Calculated properties

Formula	Space group	System	Functional	Remark	Result	experiment
zinc-blende magnesium selenide	-	under biaxial strain of +2.25% in the (111) plane	PET-MAD-S 1.6 (machine-learned potential)	-	average volume per atom 27 Å^3/atom	-
ScAs₃Te₆	R3m	-	DFT (LDA)	-	lowest optical phonon frequency at Γ (imaginary shown as negative) 21.46 cm^-1	-
Fe4Ni5	I4/mmm	-	v2-sregTM	-	total magnetic moment per atom 1.6 μB per atom	-
cadmium cobalt phosphide CdCo₂P₂	I4/mmm	under biaxial strain of +1.5% in the (100) plane, other dimensions fixed	r2SCAN+SOC	-	density of electronic states g(E) within roughly 0.2 eV on either side of the Fermi level 0.642 states/eV per atom; elastic strain energy 6.656 meV/atom; average in-plane stress (tensile positive) 5.138 GPa	-
MgHgSi₂P₄	I4̄	-	hybrid DFT (HSE06)	-	formation energy from the elements -0.3 eV/atom	-
half-Heusler HfIrBi	F4̄3m	-	PET-OMat-S (machine-learned potential)	-	polycrystalline longitudinal sound velocity 3.745 km/s; aggregate shear-wave velocity V_S 1.950 km/s; θ_D^el 230.2 K	-
rubidium niobium telluride RbNbTe₂	P6̄m2	-	DFT-PBEsol	without LO-TO splitting	ω_max(Γ) 260 cm^-1	-
stannite copper cadmium germanium selenide	-	-0.8% strain applied along the [100] axis	PET-OMat-S+D3(BJ) (machine-learned potential)	without LO-TO splitting	ω_max(Γ) 267 cm^-1	unstrained Cu2CdGeSe4 (Pmn21): highest zone-centre phonon = 277 cm⁻¹ (powder, 295 K, micro-Raman)